Simulation summary

rock-salt scandium phosphide in Fm-3m, Zr atom occupying a Sc lattice site, Zr doping level: 25%
functional: r²SCAN
electronic DOS in a window of about ±0.4 eV centered on the Fermi energy: 0.202 states/eV per atom

Ge2SSe in P21/m, sheet, 1 layer
functional: HSE06@PBE
calculated E_g: 1.83 eV
measured: bulk Ge2SSe (alloy, Pnma): band gap = 1.38 eV (polarised absorption and photoreflectance)

H4MgCdO4 in C2/m, 2D form, 1 ML
functional: PBEsol+D3(BJ)
cleavage energy: 1.02 J m⁻²

Hf6Ta2TeSSe14, 2D form
functional: PBE
electron work function: 5.00 eV

SiGeO4 in Cmmm, (010) surface, 12.4-Å-thick slab
functional: PBE
calculated E_g: 2.09 eV

InGa2Al3As4P2 in P1
functional: HSEsol
calculated E_g: 1.75 eV

In6P5As in C222, neutral P vacancy (site 1 of 3), 24-atom cell, from the pure elements
functional: PBEsol
E_f: 2.37 eV

Ti4NbN5 in Immm, (001) surface, 22.6-Å-thick slab
functional: PET-OMAD-S (machine-learned potential)
specific surface energy: 2.89 J m⁻²

cadmium fluoride in I4/mmm, O atom occupying a F lattice site, biaxial ε_∥ = -1.2% on (001), 4.17% O
functional: HSE06@PBE
remark: doubtful
calculated widest DOS gap near the Fermi level E_F: 2.533 eV
measured: undoped CdF2 (Fm-3m): band gap = 8.0 eV (approximate value)

Ba4Zr2HfTiO12 in I4mm
functional: MACE-MPA-0 (machine-learned potential)
enthalpy of formation: -3.37 eV atom⁻¹

Pd2SiGe in Pmc21
functional: LDA
remark: doubtful: it includes the strain energy of another functional's geometry
enthalpy of formation: -0.52 eV atom⁻¹

SnPtS2Se2 in Pm, 2D form, layer count 3
functional: LDA
harmonic average of the effective mass of holes over crystal directions: 0.516 m₀

AgCuIn4, (100)-oriented film, roughly 10 angstroms thick
functional: PBEsol
remark: doubtful
electronic DOS in a window of about ±0.2 eV centered on the Fermi energy: 0.492 states/eV per atom

CoAl3 in P4/mmm, (110) surface, 3.9-Å-thick slab
functional: PBE
remark: doubtful
electronic DOS in a window of about ±0.2 eV centered on the Fermi energy: 0.971 states/eV per atom

barium monoferrite (BaFe2S4) in I4/m, neutral vacancy on the Fe sublattice, pure-element reservoirs, 28-atom supercell
functional: PBE
E_f: 3.02 eV

SnGeO4 in I41/a, (001) surface, 10.7-Å-thick slab
functional: PBEsol
valence band maximum below the vacuum level: 7.86 eV

Ba4SeS3 in Pm-3m
functional: PBEsol+D3
enthalpy of formation: -2.15 eV atom⁻¹

bismuth telluride in R-3m
functional: PBE+D3(BJ)
unit-cell edge length a: 4.383 angstrom
cell parameter along the c axis: 30.14 angstrom
density: 7.955 g cm⁻³
mean nearest-neighbour distance: 3.103 angstrom
mean interlayer distance: 10.05 angstrom
measured: a = 4.38, c = 30.57 Å, density = 7.73 g/cm³ (tetradymite)

In3PAsSb in Imm2, (010) surface, 8.9-Å-thick slab
functional: HSE06
valence band maximum below the vacuum level: 5.08 eV

Sn2S3Se in C2/m, 2D form, layer count 2
functional: PBEsol+D3(BJ)
valence band maximum below the vacuum level: 6.28 eV

sulvanite Cu3VS4 in P-43m
functional: BLYP
remark: doubtful
electron effective mass: 1.98 m₀

4H-tin disulfide, N atom occupying a S lattice site (site 1 of 2), substituted fraction x = 1/16
functional: HSE06
remark: doubtful
calculated widest DOS gap near the Fermi level E_F: 1.536 eV
measured: undoped SnS2 (4-layer polytype, P63mc): band gap = 2.22 eV (optical absorption)

cubic perovskite KMgF3 in Pm-3m
functional: PBE
remark: doubtful
mean nearest-neighbour distance: 2.193 angstrom

MgNb2O6 in P-421m, (100) surface, 9.5 Å film
functional: PBE
mean nearest-neighbour distance: 1.879 angstrom
z_max − z_min of the slab's atomic positions: 9.227 angstrom
minimum atomic pair distance r_min: 1.785 angstrom